According to LAK, P3Sc4Se (space group No. 139) has an electronic density of states near the Fermi level (within about 0.2 eV) of 0.235 states/eV per atom.
At the r2SCAN+D3(BJ)-ATM level, Sc3CuO6 (space group P-1) (+3% biaxial strain in the (010) plane) (remark: doubtful) shows a one-third of the trace of the high-frequency dielectric tensor of 6.065 and a polarization-averaged long-wavelength refractive index of 2.463.
According to r2SCAN+rVV10, CNiTi (space group No. 189) (remark: doubtful: the average over energy may be far from the value at the Fermi level itself, and can even change the other way) has an electronic density of states near the Fermi level (within about 0.2 eV) of 0.356 states/eV per atom.
At the PET-OMat-S (machine-learned potential) level, FeSi2 (space group P4/mmm) shows an average volume per atom of 12.5 Å³/atom. In experiments on it, the volume is 12.47 Å³/atom (diffraction).
At the PBEsol level, Li2LuS3SeY (space group No. 6) shows a lowest zone-center optical phonon frequency (negative if imaginary) of 68.02 cm-1, a one-third of the trace of the high-frequency dielectric tensor of 6.500 and a polarization-averaged long-wavelength refractive index of 2.549.
According to PBEsol, AlAuLa (space group No. 189) (in the unit cell of LaNiAl) has an e-ph resistivity at 300 K (I ∥ ab) of 53.44 micro-ohm cm, a phonon-limited resistivity along the c axis at 300 K of 22.68 micro-ohm cm, an EPC constant λ of 0.152 and an electronic mean free path ℓ at 300 K of 12.32 nm.
At the r2SCAN level, MnMo2V (space group No. 216) shows an average volume per atom of 13.7 Å³/atom.
According to AM05, I5LiSn2 (space group No. 5) (+2% axial strain in the [100] direction) has an E_strained − E_unstrained of 0.562 meV/atom and a longitudinal stress in uniaxial tension (+) or compression (−) of 0.232 GPa.